Calculated properties

LiIrS2 in P63/mmc
functional: DD-r2SCANH
theoretical minimum direct band gap: 1.781 eV

Ta5WN6 in P-6
functional: HSE06
theoretical energy band gap: 0.00 eV

CaMgSe2 in P4/mmm, no. 123
functional: r2SCAN
maximum phonon frequency at Γ (simulation cell): 245.1 cm-1
ΔE_mix vs. Fm-3m MgSe and Fm-3m CaSe: 69.97 meV/atom

Mg4HgSeTe4 in I-4, no. 82
functional: HSE06
ΔE_f: -0.95 eV per atom

Ni3Au2Bi in P-6m2, no. 187
functional: optB88-vdW
remark: without LO-TO splitting
maximum zone-center phonon frequency (no LO-TO splitting): 246 cm-1

ReAg8 in I4/mmm, no. 139, on the lattice of RePt8
functional: r2SCAN+rVV10
net spin moment: 0.28 μB/atom

Ba2Cu2CoO2S2 in I4/mmm, no. 139, at 6 GPa
functional: LDA
net spin moment: 0.19 μB/atom

Na3In3SeS5 in P31m, no. 157, at 1.5 GPa
functional: DD-r2SCANH
theoretical energy band gap: 3.48 eV

AlBN2 in Pm, no. 6, +3.6% biaxial strain in the (100) plane, other dimensions held
functional: r2SCAN+rVV10
average nearest-neighbor distance ⟨d_NN⟩: 1.561 Å
minimum distance from B to its nearest neighbors: 1.383 Å
longest B–neighbour distance in the first coordination sphere: 1.383 Å

NbNi2Ga in P4/mmm, no. 123
functional: r2SCAN
ΔE_f: -0.30 eV per atom

Hf2GeS4Se2 in Cm, no. 8, -1.5% uniaxial strain along [010]
functional: HSE06+D3(BJ)
theoretical minimum direct band gap: 1.127 eV
strain energy: 2.181 meV/atom
uniaxial stress σ (positive in tension): -2.137 GPa

Ru4RhAg in P-6m2, no. 187
functional: PET-MAD-S 1.6 (machine-learned potential)
Hill-averaged shear modulus G_H: 110.6 GPa
E_Hill: 285.3 GPa
C11: 449.7 GPa
C12: 172.0 GPa
C13: 106.6 GPa
C33: 386.9 GPa

GeS2 in P42/mnm, no. 136
functional: LDA
maximum phonon frequency at Γ (simulation cell): 384.6 cm-1

BaCuTe2 in I-4m2, no. 119
functional: SevenNet-l3i5 (machine-learned potential)
remark: without LO-TO splitting
maximum zone-center phonon frequency (no LO-TO splitting): 154 cm-1

AgZn2InO4 in I-42m, no. 121
functional: PBEsol+D3(BJ)
remark: without LO-TO splitting
maximum zone-center phonon frequency (no LO-TO splitting): 564 cm-1

antiperovskite Sr3SnO in Pm-3m, no. 221
functional: PBEsol
atomic volume: 26.5 Å3/atom

TaMo2Si6 in C222
functional: MACE-MPA-0 (machine-learned potential)
bulk elastic modulus: 265 GPa

β-As2Te3 in R-3m, no. 166, -3% uniaxial strain along [0001]
functional: r2SCAN+D3(BJ)
atomic volume: 27.5 Å3/atom
experiment: unstrained As2Te3 (C2/m): volume 28.45 Å³/atom (diffraction)

AlRh2NiC in P4/mmm, no. 123
functional: LDA
electronic density of states near the Fermi level (within about 0.2 eV): 0.655 states/eV per atom

Pb4SSeTe2 in Pmm2, no. 25
functional: PBEsol
lowest Γ-point phonon frequency excluding acoustic modes (imaginary reported as negative): -63.11 cm-1

MgFeO2 in I41/amd, no. 141
functional: PBEsol
lowest Γ-point phonon frequency excluding acoustic modes (imaginary reported as negative): 143.5 cm-1

Cu3AsTe4 in I-42m, no. 121
functional: PET-OMat-S (machine-learned potential)
lowest Γ-point phonon frequency excluding acoustic modes (imaginary reported as negative): 51.04 cm-1

BaPtBiO6 in P312, no. 149, +1% uniaxial strain along [11-20]
functional: r2SCAN
electronic density of states near the Fermi level (within about 0.2 eV): 0.870 states/eV per atom
strain energy: 0.449 meV/atom
uniaxial stress σ (positive in tension): 0.916 GPa

K2GaScO4 in P2/m, no. 10
functional: PBEsol
remark: without LO-TO splitting
maximum zone-center phonon frequency (no LO-TO splitting): 552 cm-1